AFQMC predicts that LiO (lithium peroxide) in C2/m has a cohesive energy of 3.739 eV/atom. r²SCAN gives ScIrSi in P-62m a volume of 15.7 Å³/atom. Stillinger-Weber (force field) predicts that Cd4Zn2SeS3Te2 in C2 has a shear modulus (Hill average) of 26.71 GPa, a Young's modulus (Hill average) of 69.69 GPa, a highest zone-centre vibration of the computed cell of 411.0 cm⁻¹, an energy of mixing from Cd2ZnS2Te and Cd2ZnSe2Te in the I-4m2 structure of 3.830 meV/atom, a Poisson's ratio (Hill average) of 0.305 and a longitudinal speed of sound in a polycrystal of 4.223 km/s. rev-vdW-DF2 predicts that BaSr3Te4 in P4/mmm has a hole mass (harmonic mean over directions) of 0.280 m_e, a shear modulus (Hill average) of 22.56 GPa, a Young's modulus (Hill average) of 55.92 GPa, an elastic constant C11 of 63.94 GPa and an elastic constant C12 of 33.19 GPa. G0W0+BSE predicts that Mg2SSe in R-3m ((0001) biaxial strain, ε_∥ = +1%, ε_⊥ = 0) has a refractive index at 589 nm with excitons of 2.573. r²SCAN predicts that Y2TiIn2 in Immm (at the lattice parameters of Y2ScIn2) has a density of states within about 0.2 eV of the Fermi level of 0.460 states/eV per atom, a spin polarisation near the Fermi level of 42.64 %, a largest spin moment on one atom of 1.522 μB, a Drude plasma energy (mean over directions) of 2.318 eV and a resistivity times mean free path, ρλ (mean over directions) of 37.51 10⁻¹⁶ Ω m². GGA-PBEsol predicts that TaPt8 in I4/mmm (uniaxially strained by +1.6% along [100]) has a density of states within about 0.2 eV of the Fermi level of 0.850 states/eV per atom, an energy relative to the unstrained cell of 2.784 meV/atom and a uniaxial stress, positive in tension of 3.590 GPa. HSE predicts that MgZn2SeTe2 in P3m1 (uniaxially strained by +2.4% along [0001]) has a computed smallest direct gap of 1.442 eV. r²SCAN gives HfTiSnO6 in P312 a lowest optical phonon at the zone centre (negative if imaginary) of 61.27 cm⁻¹, a mean electronic relative permittivity of 5.059, a long-wavelength refractive index (mean over directions) of 2.249 and a birefringence (extraordinary less ordinary index) of -0.205. v2-sregTM gives Si4GeSn3 in Cmm2 a density of states within about 0.2 eV of the Fermi level of 0.024 states/eV per atom. HSE predicts that MoAlO4 in Cmmm (on the lattice of MoInO4) (remark: without LO-TO splitting) has a highest zone-center phonon of 673 cm-1. LDA predicts that KAsS2 in P-3m1 has a lowest optical phonon at the zone centre (negative if imaginary) of 62.53 cm⁻¹. r²SCAN+rVV10 predicts that WHf3O8 in P-6m2 has a formation energy of -2.67 eV/atom. LMBJ gives Cd4SSeTe2 in P-42m an electron effective mass of 0.17 m_e. r²SCAN gives trigonal silver dicyanamide (uniaxially strained by +2% along [1-100]) (remark: doubtful: two programs disagree under PBEsol) a lattice constant a of 3.576 Å and a lattice constant c of 23.76 Å. When unstrained AgC2N3 (P3121) is measured, a = 3.601, c = 22.868 Å (single crystal, X-ray diffraction). GGA-PBEsol predicts that EuAg2Zn2 in I4/mmm has a bulk modulus of 68 GPa. r²SCAN predicts that PtBiTe in Pmn2_1 (uniaxially strained by +2.4% along [001]) has a lowest optical phonon at the zone centre (negative if imaginary) of 53.92 cm⁻¹. r²SCAN gives Fr2LiTl3Cl6 in Amm2 (remark: without LO-TO splitting) a highest zone-center phonon of 408 cm-1. AM05 gives LiZnAsO4 in I-4 (at the lattice parameters of LiZnPO4) a lowest optical phonon at the zone centre (negative if imaginary) of 152.2 cm⁻¹. MACE-MPA-0 (machine-learned potential) predicts that Hf2FeZn3 in R-3m has an elastic constant C44 of 71.93 GPa, a highest zone-centre vibration of the computed cell of 282.0 cm⁻¹, a Poisson's ratio (Hill average) of 0.292, a longitudinal speed of sound in a polycrystal of 4.168 km/s, a transverse speed of sound in a polycrystal of 2.257 km/s and an elastic Debye temperature of 299.8 K. r²SCAN gives HgMg3Se4 in Amm2 a static dielectric constant of 9.4. optB86b-vdW predicts that Sr2IrPtC2 in Pmmm has a density of states within about 0.4 eV of the Fermi level of 0.406 states/eV per atom. LDA predicts that Na2SrAsF in P4/mmm has a volume of 20.0 Å³/atom. MACE-MPA-0 (machine-learned potential) predicts that LiCN (lithium cyanide) in Pmmn (remark: doubtful: it relaxed to a cell whose proportions differ from the given one's by over 8%) has a volume of 11.3 Å³/atom. In the lab, LiCN (Pnma) shows a volume of 17.69 Å³/atom (diffraction). GGA-PBEsol gives Cd2Sn2As3Sb in C2 a bulk modulus of 51 GPa. PBE0 gives NaCl-type magnesium selenide a computed smallest direct gap of 4.221 eV. Measurements on MgSe (zincblende, F-43m) find a band gap of 4.0 eV. HSE gives Nb2Pd3Pt3 in C222 a volume of 15.3 Å³/atom. LDA predicts that CuV2O4 in Fd-3m (remark: not the ground state) has a magnetic moment of 0.39 μB/atom. RS-DDH gives CsNaZn2P2 in P-3m1 a computed band gap of 1.28 eV. GGA-PBEsol predicts that anti-CdI2-type tantalum hemicarbide (ε_biax = +0.8% in the (11-20) plane) (remark: doubtful) has a mean Fermi velocity of 3.974 10⁵ m/s. SCAN predicts that RuAl5 in P-3m1 has a computed band gap of 0.00 eV. r²SCAN predicts that Ta2ZrC3 in P4/nmm has a computed band gap of 0.00 eV.